Computed values

r2SCAN+U gives Rb2Ni(H2P2O7)2·2H2O (space group P-1) a magnitude of CQ(Ni) of 2.83 MHz and a highest Ni NQR frequency of 1.47 MHz.

r2SCAN+rVV10 predicts that KEuPSe4 (space group P21/m) has an average Bader volume of K of 22.0 Å3, an average Bader volume of Eu of 20.7 Å3, an average Bader volume of P of 14.4 Å3 and an average Bader volume of Se of 35.5 Å3.

r2SCAN with spin–orbit coupling predicts that Y4Ti3GeO14 (space group R-3m) has a spin splitting of the valence band of 0.00 meV, a valence-band linear Rashba/Dresselhaus spin-splitting coefficient of 0.00 eV Å, a spin splitting ΔCB of 0.00 meV and a spin-splitting parameter α of the conduction band of 0.00 eV Å.

r²SCAN gives CsRbPdF4 (space group Pmmm) an electron mass parallel to the b-axis of 3.0 m_e and an electron effective mass along the c axis of 4.7 m_e.

r²SCAN predicts that Mg2MnIr5B2 (space group P4/mbm) has an average net Bader charge per Mg atom of 1.66 e, an average net Bader charge per Mn atom of 0.87 e, an average net Bader charge per Ir atom of -0.89 e and an average net Bader charge per B atom of 0.14 e.

r²SCAN gives Zr7Ir2Te2 (space group Imm2) a Zr 4d orbital occupancy per atom of 3.1, an occupied Zr 4d band center relative to the Fermi level of -2.13 eV, an Ir 5d orbital occupancy per atom of 7.8, an occupied Ir 5d band center relative to the Fermi level of -3.49 eV, a Te 5s orbital occupancy per atom of 1.6 and an occupied Te 5s band center relative to the Fermi level of -12.90 eV.

r²SCAN gives CuScSnSe3 (space group Pnma) a magnitude of CQ(Sc) of 3.14 MHz, a highest Sc NQR frequency of 0.614 MHz, an EFG Vzz (Sn) of 12.3 ×10²¹ V/m² and a η of the EFG at Sn of 0.90.

r²SCAN gives bismuth tantalate (BiTaO4) (space group Cm) an electron DOS mass mde of 1.6 m_e, a Nc at 300 K of 5.1e+19 per cm³, an energy offset of the second conduction band from the first of 0.00 eV, a mh of 2.0 m_e, a valence-band density-of-states effective mass of 3.1 m_e and an effective density of states at the valence band edge at 300 K of 1.4e+20 per cm³.

r²SCAN gives ScHf3Ni2 (space group Pmc21) a R(450 nm) of 44 %, a R(550 nm) of 46 %, a R(633 nm) of 52 % and a R(650 nm) of 52 %.

HSE predicts that orthorhombic Nd2TiO5 (remark: 4f levels left out) has a calculated band gap Eg of 5.18 eV.

r²SCAN predicts that Ca2MnPt7P3 (space group I-4m2) has a N(EF) of 0.31 per eV per atom.

r²SCAN predicts that CaMg2F6 (space group C2/m) has an average Bader volume of Ca of 12.2 Å3, an average Bader volume of Mg of 4.5 Å3 and an average Bader volume of F of 16.0 Å3.

r2SCAN+rVV10 gives Hg3Bi4Sb2 (space group P-1) an unscreened plasma frequency of 3.78 eV, a r.m.s. Fermi speed of 7.68 ×10⁵ m/s, a ρ·λ of 29.1 ×10⁻¹⁶ Ω m², a smallest principal plasma frequency of 2.31 eV, a largest principal plasma frequency of 4.66 eV and a ρλ product along the best axis of 19.6 ×10⁻¹⁶ Ω m².

HSE gives Li4PtRhO6 (space group C2) a calculated band gap Eg of 1.59 eV.

r²SCAN gives Sc4IrGa3 (space group P4/mmm) a bulk resistivity times mean free path along the axis where the product is largest of 29.0 ×10⁻¹⁶ Ω m².

r²SCAN predicts that Ba2Pt12Ga7 (space group P-6) has a bulk resistivity times mean free path along the axis where the product is largest of 29.5 ×10⁻¹⁶ Ω m².

r2SCAN+rVV10 predicts that K3Na3PbCl8 (space group R-3m) has a magnitude of CQ(Na) of 0.326 MHz, a highest Na NQR frequency of 0.168 MHz, an EFG Vzz (Pb) of 2.36 ×10²¹ V/m² and a η of the EFG at Pb of 0.00.

r2SCAN+rVV10 predicts that C28H18N4O4S4 (space group P-1) has a C 2p orbital occupancy per atom of 2.5, a barycentre of the filled part of the C 2p band referenced to the valence band edge Ev of -6.81 eV, a H 1s orbital occupancy per atom of 0.6, a barycentre of the filled part of the H 1s band referenced to the valence band edge Ev of -7.45 eV, an O 2p orbital occupancy per atom of 4.1 and a barycentre of the filled part of the O 2p band referenced to the valence band edge Ev of -6.47 eV.

r²SCAN gives Y3Co8Sn4 (space group P63mc) an orbital-resolved DOS at EF for Y 4d (eV⁻¹ per Y atom) of 0.40, an orbital-resolved DOS at EF for Co 3d (eV⁻¹ per Co atom) of 0.67, an orbital-resolved DOS at EF for Sn 5s (eV⁻¹ per Sn atom) of 0.017 and an orbital-resolved DOS at EF for Sn 5p (eV⁻¹ per Sn atom) of 0.28.

r²SCAN gives Mg3Co3Si8 (space group F-43m) an elastic shear modulus of 70.3 GPa, an E-modulus of 178 GPa, a ν of 0.26, a D_calc of 3.92 g/cm3, an incompressibility K of 125 GPa and an AU of 0.11.

r2SCAN+U shifted to the HSE06 gap gives CaGe2VO6 (space group C2/c) a static index of refraction (electronic only) of 1.89, a high-frequency dielectric constant of 3.57, an index of refraction at 589 nm of 1.96, a long-wavelength refractive-index anisotropy of 0.067, a Δn(589 nm) of 0.116 and a photon energy hν at the 1 per micron onset of direct absorption of 1.92 eV.

r2SCAN+U predicts that K2NpTaO6 (space group Fm-3m) has a net spin moment of 0.00 μB/atom.

r2SCAN+U gives Li2VP2O7 (space group P-1) a net spin moment of 0.00 μB/atom.

r²SCAN predicts that PdSb2O6 (space group P-31m) has a B/G of 2.16, a longitudinal speed of sound of 5.82 km/s, a transverse acoustic velocity of 3.11 km/s, a mean sound speed of 3.48 km/s, a Debye temperature θD of 448 K and a theoretical minimum κL of 1.3 W/mK.

r²SCAN predicts that tetragonal TiIr has a bulk resistivity times mean free path along the axis where the product is largest of 8.00 ×10⁻¹⁶ Ω m².

r²SCAN predicts that NaCuSc2Se4 (space group Cmcm) has a formation energy of -1.55 eV atom⁻¹.

r2SCAN+rVV10 gives silver antimony selenide (AgSbSe2) (space group C2/c) an EFG Vzz (Se) of 14.7 ×10²¹ V/m² and a η of the EFG at Se of 0.38.

r²SCAN gives LaAg2GaAl (space group P4/nmm) a λ at the reflectance dip of 400 nm and a dip reflectance of 35 %.

r2SCAN+U gives MgMn5Ti(PO4)6 (space group P1) an average Bader volume of Mg of 4.8 Å3, an average Bader volume of Mn of 10.3 Å3, an average Bader volume of Ti of 6.9 Å3, an average Bader volume of P of 2.8 Å3 and an average Bader volume of O of 15.9 Å3.

r2SCAN+rVV10 gives C10H18 (space group P21/c) a volume of 8.0 Å^3/atom. Experimentally, C10H18 (P21/c) has a volume of 8.67 Å³/atom (150 K, diffraction).

r²SCAN predicts that Na3Li3HgCl8 (space group R-3m) has a splitting of the top two valence bands of 0.00 eV.

r²SCAN gives Ag5SbS6 (space group C2/m) a calculated Eg^SOC of 0.00 eV.